Simulation summary

| Formula | Space group | Case | Method | Calculated bandgap [eV] | experimental value |
|---|---|---|---|---|---|
| ScHf2As | Cmcm, No. 63 | - | r2SCAN | 0.0 | - |
| Cs2Rb2HgSb2 | R-3m, No. 166 | biaxially strained by +1% in the (0001) plane | r2SCAN | 1.0 | - |
| Nb3TiC2Sn2 | P3m1 | - | HSE06 | 0.0 | - |
| C14H4S12 | P-1, No. 2 | pressurized to 4 GPa | DD-r2SCANH | 2.0 | - |
| SnSi3O8 | P2/m, No. 10 | - | PBEsol | 3.0 | - |
| Ba2Sr2SnS5 | P1, No. 1 | P1 configuration, 44% heteroatomic pairs | HSE06 | 2.4 | - |
| Pb3Hg2S4Se | I-4m2, No. 119 | - | r2SCAN | 0.9 | - |
| CdZn4S2Se3 | R3m | - | PBEsol | 1.2 | - |
| BaEu2Cu6Al3 | C2/m, No. 12 | - | HSE12s | 0.0 | - |
| HfTiV2Pd12 | I4/mmm | - | PBEsol | 0.0 | - |
| Ag2ZnCl4 | Fmm2, No. 42 | - | CAM-B3LYP | 6.8 | - |
| Cd2ZnSSe2 | Cmc2_1, No. 36 | +2.4% strain along the [100] axis, no transverse cell relaxation | r2SCAN50 | 4.4 | - |
| CoSc2O | R-3m, No. 166 | - | AM05 | 0.0 | - |
| fcc Ar | Fm-3m | - | PBE0-1/3 | 11.7 | band gap 14.2 eV (exciton series limit in absorption and reflection) |
| LiPt3 | Pm-3m | on the lattice of ErPt3 | OFR2 | 0.0 | - |
| YSb2 | P4/nmm, No. 129 | - | HSE06 | 0.0 | - |
| BaAlSiF | P4/nmm | - | LDA | 0.0 | - |
| Li2CaAg2As2 | R-3m, No. 166 | -0.75% axial strain in the [0001] direction | PBEsol | 0.0 | - |
| HMnOI | Cmc2_1, No. 36 | - | GW (G0W0 from r2SCAN) | 2.9 | - |
| Ba6MoWO12 | R-3, No. 148 | - | DD-PBE0 | 4.6 | - |
| C6H5I2N | P2_12_12_1, No. 19 | +2% biaxial strain in (010), no Poisson relaxation | rVV10 | 2.6 | - |
| SnGe2SiS8 | P-4, No. 81 | - | PBE0-1/3 | 4.8 | - |
| Mg6Zn3HgS2Te8 | Cm, No. 8 | biaxially strained by +2% in the (100) plane | TASK | 1.8 | - |
| NiRuF6 | P312, No. 149 | -1% axial strain in the [1-100] direction | r2SCAN | 0.0 | - |